Simulation summary

When a (011)-oriented Rb2CuVTe4 surface [Fddd] is calculated with r2SCAN+rVV10, the surface energy is 0.23 J/m2.
We ran r2SCAN on a neutral S vacancy in NiHf3S6 [Pnma] (S-rich) and found that its formation energy is 4.24 eV.
When Mg7Be15In2Te24 [P1] is calculated with HSEsol, the volume is 25.8 Å³/atom.
When Ac5Si4 [P6/mmm] is calculated with r2SCAN, the formation energy is -0.62 eV/atom.
When In5SbAs4 [I-4] is calculated with HSE06, the volume is 29.7 Å³/atom.
We ran r2SCAN on a (2-1-13)-oriented AlTiO3 surface [R-3] and found that its surface energy is 1.63 J/m2.
We ran r2SCAN on NaB9As2P8 [C222] and found that its formation energy is -0.42 eV/atom.
We ran r2SCAN on BaTeS3 [Pnma] and found that its density is 4.12 g/cm³, its energy above competing phases is -44 meV/atom and its cohesive energy is 3.70 eV/atom.
We ran r2SCAN+rVV10 on HgGaS2Cl [Cmc2_1] and found that its net magnetic moment is 0.00 μB/atom.
We ran r2SCAN on Sc6Co8Ni8Si7 [Fm-3m] and found that its density is 6.35 g/cm³, its cohesive energy is 5.19 eV/atom and its states at Fermi level is 0.767 per eV per atom.
We ran r2SCAN on BaNb2O6 [P-3] and found that its net magnetic moment is 0.00 μB/atom.
We ran r2SCAN+rVV10 on K3SnBS5 [P2_1/m] and found that its density is 2.48 g/cm³, its energy above competing phases is 44 meV/atom and its cohesive energy is 3.82 eV/atom.
When a (010)-oriented CsNdMgTe3 surface [Cmcm] is calculated with r2SCAN+rVV10 (remark: 4f levels left out), the semilocal ionisation energy is 3.34 eV and the semilocal electron affinity is 1.50 eV.
We ran G0W0 from r2SCAN on orthorhombic NdGaO3 (start: r²SCAN) (remark: 4f levels left out) and found that its least direct gap by G0W0 from r2SCAN is 6.15 eV and its excess of the least direct gap over the band gap by G0W0 from r2SCAN is 0.11 eV. Experimentally, NdGaO3 (Pnma) has a smallest direct gap of 6.29 eV (generalized ellipsometry).
We ran LDA on a (001)-oriented ZrIrZn surface [Cmcm] and found that its work function is 4.78 eV.
When K2Li2NbAlAs4 [C222] is calculated with r2SCAN, the bulk modulus is 30 GPa.
When Cs2GeSb2 [C2/c] is calculated with HSE06, the theoretical least direct gap is 1.27 eV and the theoretical band gap with spin-orbit coupling is 1.09 eV.
We ran r2SCAN on a (02-21)-oriented La5Y3O12 surface [P3m1] and found that its surface energy is 0.85 J/m2.
When TiNb2B6 [P6/mmm] is calculated with r2SCAN, the shear modulus is 236 GPa and the Young's modulus is 554 GPa.
We ran r2SCAN on a (101)-oriented SrB2C2 surface [P4/mbm] and found that its surface energy is 1.33 J/m2.
We ran r2SCAN on RbBa4O4 [I4/mmm] and found that its shear modulus is 13 GPa and its Young's modulus is 29 GPa.
When MnThU3N8 [I4mm] is calculated with r2SCAN, the largest atomic moment is 2.32 μB, the magnetisation is 0.00 T and the lead of parallel spins over the best other order is -270 meV per magnetic atom.
We ran HSE06+D3 on Sr2(CO3)(OH)2 [Cmcm] and found that its volume is 13.1 Å³/atom.
When La7YBi7IO32 [P1] (no spin) is calculated with r2SCAN, the density is 7.46 g/cm³ and the cohesive energy is 5.02 eV/atom.